With GGA-PBE, we obtain for a substitutional Sb impurity at the Mg site in cubic double perovskite barium magnesium tungstate (1 of 4 replaced) a substitution energy E_sub of 6.5 eV. Calculations on a neutral missing Ti atom in TiTaNbC3 [I4mm, #107] (30-atom supercell, referenced to the pure elements) with PET-OMAD-S (machine-learned potential) yield a defect formation energy of 6.2 eV. Calculations on a sheet of BiSb3Se2Te4 [Pm] (1 layer) with SevenNet-l3i5+D3(BJ) (machine-learned potential) yield a cleavage energy of 0.5 J m⁻². With PET-OMat-S (machine-learned potential), we obtain for WSiC2(11-20) surface [P3m1, #156] (t_film = 9.3 Å) a surface energy σ of 1.9 J m⁻². Calculations on a substitutional Ni impurity at the Co site (site 6 of 7) in Ir3Co7 [P3m1, #156] (4.76% Ni doping) with GGA-PBEsol yield an average DOS within approximately ±0.4 eV of the Fermi level of 1.135 states/eV per atom, a spin polarization near EF of -22.89 % and a maximum site-projected spin moment of 1.663 μ_B. With GGA-PBE, we obtain for a neutral missing In atom (3-fold site) in In2CTe [R3m, #160] (supercell size: 28 atoms) a computed HOMO-LUMO energy gap ΔEHL of 0.000 eV. Calculations on neutral interstitial H in cubic lithium sulfide (supercell size: 48 atoms) with GGA-PBEsol yield a total magnetic moment per cell of 1 μ_B. With r²SCAN, we obtain for the (001) surface of MoCr2Ge6 [C222] (20.0 Å film) (remark: doubtful: it includes the strain energy of another functional's geometry) a surface energy σ of 1.3 J m⁻². Calculations on a nanosheet of MoReS4 [Pm, #6] (layer count 2) with rev-vdW-DF2 yield an average DOS within approximately ±0.2 eV of the Fermi level of 0.497 states/eV per atom. With HSE06, we obtain for In2SeS [P-6m2, #187] a computed largest gap near EF of 1.389 eV and a computed HOMO-LUMO energy gap ΔEHL of 1.389 eV. Calculations on TaNbW2Te8 [Pm, #6] with GGA-PBE yield an average DOS within approximately ±0.4 eV of the Fermi level of 0.371 states/eV per atom. With rev-vdW-DF2, we obtain for a nanosheet of orthorhombic germanium monosulfide (1-layer-thick film) an E_vac − E_CBM of 3.5 eV. Experimentally, GeS (Pnma) has an electron affinity of 4.11 eV (photoemission ionisation energy minus band gap). With GGA-PBE, we obtain for Cu2InAl3(110) surface [Fmm2, #42] (t_film = 8.7 Å) a surface energy σ of 0.8 J m⁻². With LDA, we obtain for Li5In4(11-20) surface [P-3m1, #164] (t_film = 9.4 Å) (remark: doubtful: it includes the strain energy of another functional's geometry) a surface energy σ of 0.8 J m⁻². With GGA-PBE, we obtain for rock-salt scandium phosphide an average DOS within approximately ±0.2 eV of the Fermi level of 0.128 states/eV per atom. Calculations on PdNi2(100) surface [Immm, #71] (t_film = 4.0 Å) with GGA-PBE yield a WF of 4.6 eV. With r²SCAN, we obtain for SnSiGe2S4Se4 [Pm] (remark: doubtful: it includes the strain energy of another functional's geometry) a ΔEf of -0.3 eV atom⁻¹. With r²SCAN, we obtain for Al7P2As5 [R3m] a computed largest gap near EF of 1.725 eV and a computed HOMO-LUMO energy gap ΔEHL of 1.725 eV. With GGA-PBE, we obtain for iron diantimonide(001) surface [Pnnm, #58] (t_film = 4.7 Å) (remark: doubtful: it includes the strain energy of another functional's geometry) a surface energy σ of 1.2 J m⁻². With r²SCAN, we obtain for a substitutional Sb impurity at the Ti site in Pb3ZrTi2O9 [Cmm2, #35] (1 of 4 replaced) a total magnetic moment per cell of 1 μ_B and a maximum site-projected spin moment of 0.110 μ_B. Calculations on Bi2MnAlO6 [R3, #146] with r²SCAN (remark: doubtful: it includes the strain energy of another functional's geometry) yield a mixing energy relative to BiAlO3 and BiMnO3 in the R3c structure of 51.64 meV atom⁻¹. Calculations on the (010) surface of H-LaBO3 [P21/m] (10.3 Å film) with r²SCAN yield an E_vac − E_VBM of 6.7 eV. Calculations on MnCo2Ni [Pmm2] with GGA-PBE yield a net magnetization of 1.4 μ_B/atom. With MACE-MPA-0+D3(BJ) (machine-learned potential), we obtain for Cd2Bi2O4BrCl [Pm] a bulk modulus B0 of 50 GPa.